Crystal & Symmetry & System & Method & Remark & Result & expt. \\
\hline
Li2TaAsO6 & R-3 & - & PW91 & doubtful: it includes the strain energy of another functional's geometry & enthalpy of formation -2.1 eV per atom & - \\
LiFeWO4 & P4322 & - & PBE+U & - & total magnetic moment per atom 0.4 μ_B/atom & - \\
Sr$_2$ZrPbO$_6$ & Pmm2 & at 6 GPa & SCAN & - & conduction-band effective mass 0.29 m₀ & - \\
1T-niobium diselenide & P$\bar{3}$m1 & - & GFN1-xTB (tight binding) & - & volume 17 Å³ per atom & NbSe2 (P-6m2): volume 22.24 Å³/atom (diffraction) \\
Mn$_3$Ga & Fm$\bar{3}$m & on the lattice of Mn3Si & DFT-r2SCAN & - & total magnetic moment per atom 1.5 μ_B/atom & unstrained Mn3Ga (tetragonal D0_22, I4/mmm): saturation moment per atom 0.25 μB (approximate value) \\
La$_2$TiRuO$_6$ & P4/mmm & - & DFT-PBEsol & doubtful: it includes the strain energy of another functional's geometry & enthalpy of formation -2.7 eV per atom & - \\
Ga$_2$AlAsSb$_2$ & Imm2 & -1% biaxial strain in the (001) plane & DFT-r2SCAN & - & ΔE vs. the undeformed cell 1.775 meV atom⁻¹; average in-plane stress (tensile positive) -1.026 GPa & - \\
Si$_2$SSe$_3$ & C2 & - & DFT-PBEsol & - & volume 25 Å³ per atom & - \\
Hg6S3SeTe2 & P3m1 & - & Stillinger-Weber (force field) & - & volume 28 Å³ per atom & - \\
Ge$_2$Sn$_9$C & P3m1 & - & GFN1-xTB (tight binding) & without LO-TO splitting & ω$_{max}$(Γ) 544 cm-1 & - \\
HfZr3O8 & Pmm2 & - & DFT-PBE & - & lattice parameter a 3.615 Å; lattice parameter b 7.227 Å; lattice constant c 5.267 Å; mass per unit volume 7.001 g/cm3; mean nearest-neighbour distance 2.074 Å; shortest Zr–neighbor distance in the first coordination shell 2.075 Å & - \\
PbZrO$_2$Se & P4mm & - & DFT-PBE & doubtful & conduction-band effective mass 0.61 m₀ & - \\